Calculated properties

1. Ca2CdAsBi in Cmc2_1, (1 0 0) surface plane, 4.5 Å film: HISS+SOC ionization potential 3.94 eV
2. SrLaCuTe3 in P2_1/m, (0 1 0) surface plane, 8.7 Å film: vdW-DF-cx (remark: doubtful: it includes the strain energy of another functional's geometry) surface energy 0.66 J/m²
3. TiPtSTe3 in P3m1, neutral Vac_S, 24-atom cell, from the pure elements: r²SCAN+D3(BJ) formation energy 2.70 eV
4. β-Ga2O3, Be_Ga (4-fold site), 1 in 16: PBEsol net spin moment of the cell 1 μB, largest spin moment on one atom 0.159 μB
5. ordered Ba0.8Sr0.2O in I4/m: TASK theoretical widest gap near the Fermi level 3.556 eV, theoretical gap between filled and empty levels 3.556 eV
6. Mn3Sn2 in R-3m, (10-11) surface, 8.9 Å film: PBEsol (remark: not the ground state; doubtful) density of states within about 0.2 eV of the Fermi level 0.962 states/eV per atom
7. cubic diamond (C), (1 1 1) surface plane, 10.3 Å film, hydrogen-capped: PBEsol+D3(BJ) (remark: doubtful) theoretical smallest direct gap 4.407 eV [experiment: bulk C (Fd-3m): smallest direct gap = 7.3 eV (ultraviolet reflectance with Kramers-Kronig analysis)]
8. Sc3GeS2 in Immm, (0 0 1) surface plane, 22.3 Å film: r2SCAN density of states within about 0.2 eV of the Fermi level 0.331 states/eV per atom
9. RuIr3 in Pm-3m, (1 1 1) surface plane, 8.8 Å film: HSE06 theoretical band gap 0.00 eV
10. CaGe3 in I4/mmm, (101) surface, 12.6 Å film: r2SCAN density of states within about 0.2 eV of the Fermi level 0.390 states/eV per atom
11. tetragonal SrHfO3 in I4/mcm, Rb substituting for Sr, 1 in 8: r2SCAN substitution energy 5.04 eV
12. TaPtTe5 in Cmcm: r²SCAN+D3(BJ) lattice constant a 3.743 Å, lattice constant b 13.51 Å, lattice constant c 15.50 Å, density 8.593 g/cm³, mean distance to the nearest neighbour 2.717 Å, mean spacing of the layers 6.753 Å
13. Nb5Se4 in I4/m: rMS-RPBEl density of states within about 0.4 eV of the Fermi level 0.543 states/eV per atom
14. Sn2AsTe in R-3m, (11-20) surface plane, 4.2 Å film: PBEsol density of states within about 0.2 eV of the Fermi level 0.289 states/eV per atom
15. In2GaAl3P6 in C2: evGW@r²SCAN theoretical widest gap near the Fermi level 2.217 eV, theoretical gap between filled and empty levels 2.217 eV
16. NbMo3S4Se4 in Pmm2, Sb_Se (next to 3 Mo), 1 in 8: r²SCAN+D3(BJ) lattice constant a 3.294 Å, lattice constant b 12.44 Å, lattice constant c 5.701 Å, mean distance from the doped site to its 3 nearest neighbours 2.745 Å, change in volume per atom 0.057 %
17. FeCo3PtNi3 in P2/m, Cu_Co (next to 2 Co, 2 Fe, 6 Ni and 2 Pt), 1 in 12: PBEsol lattice constant a 5.028 Å, lattice constant b 3.520 Å, lattice constant c 5.066 Å, mean distance from the doped site to its 12 nearest neighbours 2.534 Å, change in volume per atom 0.262 %
18. Ti11PbAu4 in I4_1/amd, far pair: PET-OMat-S (machine-learned potential) interaction energy of the pair (negative for attraction) 0.213 eV
19. Pd3Se8 in R-3, neutral O_i, 44-atom cell: MS1 density of states within about 0.4 eV of the Fermi level 0.515 states/eV per atom
20. Sb4STe5 in Pm, Bi substituting for Te (site 5 of 5), 20% Bi: r2SCAN theoretical gap between filled and empty levels 0.000 eV
21. Y12Ni6Sn in Im-3, Pt_Ni, 1 in 12: r2SCAN lattice constant a 9.752 Å, mean distance from the doped site to its 7 nearest neighbours 2.825 Å, change in volume per atom 0.704 %
22. Pb5Sn3Te8 in Cmmm, neutral Vac_Pb (site 1 of 3), 32-atom cell, from the pure elements: PBEsol formation energy 1.70 eV
23. Ta3MoSi2 in Fmm2: optB88-vdW density of states within about 0.4 eV of the Fermi level 0.704 states/eV per atom
24. Ti3C2N in Immm, (0 1 0) surface plane, 8.5 Å film: r²SCAN-L density of states within about 0.2 eV of the Fermi level 0.222 states/eV per atom
25. ZnGeN2 in I-42d, neutral O_i, 32-atom cell: GW (G₀W₀@r²SCAN) theoretical widest gap near the Fermi level 2.757 eV, theoretical gap between filled and empty levels 2.757 eV [experiment: undoped ZnGeN2 (Pna21): band gap = 3.2 eV]
26. Mg3BN3 in P4/mmm, Sc substituting for Mg (4-fold site), 1 in 24: r2SCAN lattice constant a 3.111 Å, lattice constant c 7.741 Å, mean distance from the doped site to its 4 nearest neighbours 2.190 Å, change in volume per atom 0.365 %
27. Fe4MnSi7 in C2/m, far pair: rVV10 (remark: doubtful: it includes the strain energy of another functional's geometry) interaction energy of the pair (negative for attraction) -0.173 eV
28. delafossite CuGaO2: HSEsol theoretical widest gap near the Fermi level 2.536 eV, theoretical gap between filled and empty levels 2.536 eV [experiment: band gap = 2.55 eV (powder, optical absorption)]
29. Ag5CuSn2 in Fmm2, neutral Vac_Cu, 32-atom cell: r²SCAN+SOC density of states within about 0.4 eV of the Fermi level 0.284 states/eV per atom
30. monoclinic AlNbO4, (0 0 1) surface plane, 6.2 Å film: PBEsol electron affinity 3.14 eV
31. BaMgPt2In in I-4m2, Cd_In, 1 in 5: HSE06 substitution energy 0.42 eV
32. NiCuAl in Cmcm, (010) surface, 5.9 Å film: r2SCAN (remark: doubtful) density of states within about 0.2 eV of the Fermi level 0.467 states/eV per atom